1. orthorhombic SrCaZnGa (Amm2): r²SCAN V/N 28.4 Å3/atom
2. orthorhombic LiAgS (Cmme): GGA-PBEsol V/N 18.5 Å3/atom
3. rocksalt BaSe (Fm-3m): LAK V/N 37.8 Å3/atom; vs lab value: volume = 35.94 Å³/atom (diffraction)
4. cubic NaLiAgAs (F-43m): PBEsol+D3(BJ) V/N 16.2 Å3/atom
5. monoclinic Sr2Zn4AlInSi2 (C2): GGA-PBEsol V/N 19.8 Å3/atom
6. trigonal BTe (P-3m1): rVV10 V/N 21.5 Å3/atom
7. tetragonal TiAs (P4/nmm): HSE V/N 16.8 Å3/atom
8. LiHSe (Cc), +1.6% uniaxial strain along [001]: MN15 V/N 18.2 Å3/atom
9. InP, under biaxial strain of -2% in the (110) plane: GGA-PBEsol V/N 24.8 Å3/atom; vs lab value: unstrained InP (F-43m): volume = 25.27 Å³/atom (diffraction)
10. hexagonal Ti3GaN2 (P63/mmc): GGA-PBEsol V/N 11.5 Å3/atom
11. KAg2PSe4 (I-42m): WC V/N 25.5 Å3/atom
12. orthorhombic FeB (Cmcm), under biaxial strain of +1.2% in the (001) plane: r2SCAN+rVV10 V/N 8.1 Å3/atom; vs lab value: unstrained FeB (Pnma): volume = 8.23 Å³/atom (300 K, diffraction)
13. Ca2ThS4 (Cmmm): SevenNet-l3i5 (machine-learned potential) V/N 27.8 Å3/atom
14. monoclinic PtNiCuAl2 (Cm): EAM (force field) V/N 14.6 Å3/atom
15. hexagonal LiO (P63/mmc), under biaxial strain of -0.8% in the (0001) plane: PET-OMat-S (machine-learned potential) V/N 8.1 Å3/atom; vs lab value: unstrained LiO (P63/mmc): volume = 8.37 Å³/atom (diffraction)
16. cubic SrPd4In (F-43m): GGA-PBEsol V/N 18.3 Å3/atom